DFT results

Mg3ZnS2Te2 (space group C2); r2SCAN meta-GGA; volume per atom 26.7 Å^3/atom
MnNi2CuN (space group P4/mmm); HSE06 hybrid DFT (remark: not the ground state); volume per atom 11.3 Å^3/atom
CaPbSe2 (space group R-3m); optB88-vdW; volume per atom 28.5 Å^3/atom
RuPdGaAl (space group F-43m); HSE06 hybrid DFT; volume per atom 13.6 Å^3/atom
ordered AlP0.5Sb0.5 (space group Pmc2_1), -1% biaxial strain in the (001) plane; PET-OMat-S+D3(BJ) (machine-learned potential); volume per atom 23.9 Å^3/atom
KRhSe2 (space group R-3m); WC; volume per atom 22.4 Å^3/atom
MgHfZn4 (space group P6/mmm); PET-OMAD-S (machine-learned potential); volume per atom 16.3 Å^3/atom
SnFe3Ge2 (space group P6/mmm); HSE06 hybrid DFT; volume per atom 16.7 Å^3/atom
Ti4CuAg (space group P4/mmm); MACE-MPA-0 (machine-learned potential); volume per atom 16.3 Å^3/atom
orthorhombic BeSiN2, -0.8% biaxial strain in the (001) plane; r2SCAN meta-GGA; volume per atom 8.2 Å^3/atom [experimental value: unstrained BeSiN2 (Pna21): volume = 8.36 Å³/atom (diffraction)]
Ba3As2P (space group P-62m); vdW-DF3-opt1; volume per atom 33.9 Å^3/atom
In2O3 (space group P6_3/mmc); DFT-LDA; volume per atom 13.0 Å^3/atom [experimental value: In2O3 (R-3c): volume = 12.61 Å³/atom (diffraction)]
ordered In0.5Al0.5P (space group Pmmn); MACE-MPA-0 (machine-learned potential); volume per atom 18.7 Å^3/atom
RhTi3 (space group Pm-3m); DFT (PBEsol); volume per atom 15.4 Å^3/atom
Li2ZnSnSTe3 (space group Cm); optB88-vdW; volume per atom 28.8 Å^3/atom
Li2TlAlSe4 (space group I-4), -2% biaxial strain in the (001) plane; r2SCAN meta-GGA; volume per atom 24.8 Å^3/atom
Ta3MoSiP3 (space group Amm2); DFT (PBEsol); volume per atom 15.3 Å^3/atom
InGa2AlAs4 (space group Pmm2), +1.6% biaxial strain in the (100) plane; r2SCAN meta-GGA; volume per atom 24.7 Å^3/atom
zinc-blende CuO; r2SCAN meta-GGA; volume per atom 11.2 Å^3/atom [experimental value: CuO (C2/c): volume = 9.85 Å³/atom (diffraction)]
Rb2PbO3 (space group Cmc2_1); optPBE-vdW; volume per atom 21.2 Å^3/atom [experimental value: volume = 20.34 Å³/atom (diffraction)]
HfSi (space group Cmcm); r2SCAN+SOC; volume per atom 16.8 Å^3/atom [experimental value: HfSi (Pnma): volume = 16.97 Å³/atom (diffraction)]
GaAl2P2Sb (space group I-4m2), -2.4% uniaxial strain along [001]; DFT (PBEsol); volume per atom 22.8 Å^3/atom
open-framework Si (Si24) (space group Cmcm), +1% biaxial strain in the (010) plane; EDIP (force field); volume per atom 22.6 Å^3/atom [experimental value: unstrained Si (Fd-3m): volume = 20.02 Å³/atom (diffraction)]
Sr3Lu4O9 (space group R3); mBEEF; volume per atom 15.5 Å^3/atom